In the lab, InSb2Se4Br (C2/m) shows a volume of 27.35 Å³/atom (293 K, diffraction). At the PBEsol level, monoclinic InSb₂Se₄Br (space group C2/m, monoclinic) shows a volume of 26.9 Å³ per atom.
At the vdW-DF2 level, triclinic strontium lithium aluminum nitride (space group P1̄, triclinic) shows a lattice parameter along the a axis of 5.949 Å, a b lattice parameter of 7.605 Å, a unit cell dimension c of 10.082 Å, a unit-cell parameter α of 83.88 degrees, a β of 76.94 degrees and a lattice angle γ of 79.67 degrees.
Measurements on LuB2 (P6/mmm) find a = 3.246, c = 3.704 Å (hexagonal). According to PBEsol, AlB2-type LuB2 (space group P6/mmm) has a lattice parameter along the a axis of 3.210 Å and a unit cell dimension c of 3.652 Å.
At the LC-ωPBE level, hexagonal trilithium nitride (space group P6/mmm, hexagonal) (on the r2SCAN structure) shows a calculated minimum direct energy gap of 6.93 eV.
Experiment gives RbC8 (Fddd) a Debye temperature of 361.9 K (calorimetric, low-temperature calorimetry). At the rev-vdW-DF2 level, rubidium-intercalated graphite (RbC₈) shows a longitudinal sound velocity of 8.78 km s⁻¹, a vT of 5.28 km s⁻¹ and a Debye characteristic temperature of 343 K.
Experiment gives LiTaO3 (R3c) a band gap of 4.7 eV. According to HSE06+D3, ferroelectric lithium metatantalate has a calculated E_gap of 5.53 eV.
At the PBE level, monoclinic dipotassium disilicate (space group Cc, monoclinic) shows a lattice parameter along the a axis of 16.819 Å, a b lattice parameter of 11.404 Å, a unit cell dimension c of 10.127 Å and a β of 116.65 degrees.
In the lab, LuVO4 (I41/amd) shows a volume of 12.80 Å³/atom (298 K, diffraction). At the optB88-vdW level, zircon-type LuVO4 (space group I41/amd) shows a volume of 13.0 Å³ per atom.
As measured, NiF2 (P42/mnm) has an ordered moment of 2 μB (tetragonal, for Ni, 23 K). At the vdW-DF3-opt2 level, rutile nickelous fluoride shows a local spin moment on Ni of 1.58 μB.
Experiment gives YbTe (Fm-3m) a = 6.34 Å (NaCl type). According to HSEsol, cubic ytterbium(II) telluride (space group Fm3̄m, cubic) has a lattice parameter along the a axis of 6.309 Å.
According to r2SCAN, BaCuSF (space group P4/nmm) has an energy of cohesion of 4.72 eV per atom.
Experiment gives TiFe (Pm-3m) a volume of 13.18 Å³/atom (diffraction). According to vdW-DF3-opt2, TiFe (space group Pm-3m) has a volume of 12.6 Å³ per atom.
Experiment gives Zn2P2S6 (C2/m) a = 5.958, b = 10.325, c = 6.765 Å (monoclinic layered, single crystal, single-crystal XRD, on the paper's own axes). At the rVV10 level, monoclinic zinc hexathiohypodiphosphate (space group C2/m, monoclinic) shows a lattice parameter along the a axis of 6.041 Å, a b lattice parameter of 10.450 Å, a unit cell dimension c of 6.770 Å and a β of 107.29 degrees.
As measured, Mn2O3 (Pbca) has a formation enthalpy of -958 kJ/mol, or -1.99 eV/atom (orthorhombic). According to revPBE, orthorhombic manganic oxide (space group Pbca, orthorhombic) has a formation energy of -1.54 eV per atom.
Experiment gives FeNi3 (Pm-3m) a C44 of 124 GPa (298 K). According to HSE06, L12 FeNi₃ (space group Pm3̄m, cubic) has an elastic constant C33 of 254 GPa, an elastic constant C44 of 143 GPa and an elastic constant C66 of 143 GPa.
Experimentally, CsF (Fm-3m) has a formation enthalpy of -2.868 eV/atom (cubic, 298 K). At the optB88-vdW level, rock salt caesium fluoride (space group Fm3̄m, cubic) shows a formation energy of -2.88 eV per atom.